Calculated properties

## In3Ga3P5As (P3m1)
WC results
remark: doubtful: it includes the strain energy of another functional's geometry
E_f: -0.3 eV atom⁻¹

## TaP (Fm-3m)
SOGGA11 results
bulk modulus: 171 GPa
measured: TaP (I41md): bulk modulus = 225 GPa (synchrotron XRD in a diamond anvil cell)

## manganese aluminum germanide MnAlGe (Pmmn), moments alternating up-down-up-down
PBEsol results
magnetization M: 0.0 μB per atom
measured: MnAlGe (P4/nmm): net moment = 0.567 μB/atom (extrapolated to 0 K, by magnetisation measurements, on a single crystal)

## TiPt2Se5Te (P3m1)
r2SCAN-L results
remark: doubtful: it includes the strain energy of another functional's geometry
E_f: -0.6 eV atom⁻¹

## Rh4Zn3Bi (I4/mmm)
r2SCAN+SOC results
E_f: -0.3 eV atom⁻¹

## In-Ag-Sn compound In2Ag2Sn3 (I4/mmm)
revTPSS results
remark: doubtful: it includes the strain energy of another functional's geometry
E_f: 0.0 eV atom⁻¹

## manganese iridium germanide MnIr2Ge (Fm-3m)
WC results
DOS near EF (about ±0.2 eV): 0.609 states/eV per atom
mean Fermi speed: 3.246 10⁵ m/s
spin polarization around the Fermi energy: 10.44 %
largest on-site spin moment: 3.512 Bohr magnetons

## Fe-Pt-Ni compound Fe2Pt3Ni2 (Cm), (010) plane strained biaxially by -2%
r2SCAN results
magnetization M: 1.2 μB per atom

## In2SnF4 (I4/mmm), on the lattice of In2PbF4
HSE06 results
calculated bandgap energy: 1.7 eV

## Cu2CdSnSTe3 (Cm)
PBEsol results
DOS near EF (about ±0.2 eV): 0.057 states/eV per atom

## niobium palladium silicide NbPdSi (Pnma), (010) plane strained biaxially by +1.2%
MS-B86bl results
DOS near EF (about ±0.4 eV): 0.541 states/eV per atom

## Mo4GeC2As (P-6m2)
RPA@PBEsol results
remark: doubtful: it includes the strain energy of another functional's geometry
E_f: -0.1 eV atom⁻¹

## PbPdSe2O6 (C2/c), keeping the BaPdSe2O6 lattice
DD-RSH-CAM results
calculated lowest direct band-gap energy E_dir: 5.171 eV

## RbKSrCr2O8 (R3m)
r2SCAN+rVV10 results
remark: doubtful
harmonic mean of the directional hole effective masses: 2.621 m_0

## barium lutetium oxide Ba2Lu2O5 (Ima2), (100) plane strained biaxially by +0.75%
HSE06 results
calculated lowest direct band-gap energy E_dir: 3.855 eV

## coesite (SiO2), (010) plane strained biaxially by -1.6%
evGW@r2SCAN results
calculated bandgap energy: 9.8 eV
measured: unstrained SiO2 (amorphous, fused silica): band gap = 9.0 eV (298 K)

## Y-Co-Ni compound YCo3Ni2 (P6/mmm), two-up, one-down spin sequence
PBEsol results
remark: doubtful
relative energy vs. the run started with all spins parallel: 87.35 meV per Co atom

## Rb2O8IBr (I-4m2), at a pressure of 7.5 GPa
HSE06+BSE results
lowest direct exciton binding energy: 2.439 eV
optical gap (lowest bright exciton): 3.478 eV

## SnSeO5 (C2/c), at a pressure of 1.5 GPa
r2SCAN results
average volume per atom: 14 A^3/atom

## barium platinum silicide BaPtSi3 (I4mm), (001) plane strained biaxially by -3%
WC results
average volume per atom: 19 A^3/atom

## Y-Ru compound YRu (Pm-3m), ε_[111] = -2.25%, uniaxial
AM05 results
DOS near EF (about ±0.2 eV): 0.895 states/eV per atom
mean Fermi speed: 5.331 10⁵ m/s
energy relative to the unstrained structure: 2.939 meV/atom
uniaxial stress (tension positive): -2.411 GPa

## Cd8Mg2SeSTe8 (P1)
HSE06 results
calculated bandgap energy: 1.7 eV

## Nb-Mo-Pd compound Nb6MoPd (I4/mmm)
MACE-MPA-0 (machine-learned potential) results
remark: without LO-TO splitting
highest phonon wavenumber at q = 0 (without LO–TO splitting): 224 cm⁻¹

## potassium gallium selenide KGaSe2 (I-42d), keeping the KInSe2 lattice
r2SCAN results
average electron effective mass: 0.34 m_0

## sodium manganese tin telluride Na2MnSnTe4 (P-4)
PET-OMat-S+D3(BJ) (machine-learned potential) results
remark: doubtful: it relaxed to a cell whose proportions differ from the given one's by over 8%
max. Γ phonon freq. (computed cell): 230.0 cm⁻¹

## NiSiP2 (P-4m2), (001) plane strained biaxially by -0.5%
PBEsol results
DOS near EF (about ±0.2 eV): 0.378 states/eV per atom
mean Fermi speed: 5.222 10⁵ m/s
energy relative to the unstrained structure: 0.235 meV/atom
direction-averaged in-plane stress σip (positive for tension): -0.598 GPa

## NiAs-type IrSn, (11-20) plane strained biaxially by +0.75%
r2SCAN results
DOS near EF (about ±0.2 eV): 0.372 states/eV per atom
mean Fermi speed: 8.215 10⁵ m/s
energy relative to the unstrained structure: 1.620 meV/atom
direction-averaged in-plane stress σip (positive for tension): 1.714 GPa

## BaK2GeSSe3 (P1)
LAK results
harmonic mean of the directional hole effective masses: 1.535 m_0

## tungsten titanium iridium oxide WTi2IrO8 (Cmm2)
PET-OMat-S (machine-learned potential) results
bulk modulus: 222 GPa

## lead tin zinc telluride PbSnZn2Te4 (P3m1)
r2SCAN+D3(BJ) results
harmonic mean of the directional hole effective masses: 0.416 m_0

## C4H6N2S3 (P21/c)
HSE06+D3 results
average electron effective mass: 2.82 m_0

## Zn4GeSTe4 (I4mm)
SevenNet-0 (machine-learned potential) results
remark: doubtful: it relaxed to a cell whose proportions differ from the given one's by over 8%
E_f: -0.3 eV atom⁻¹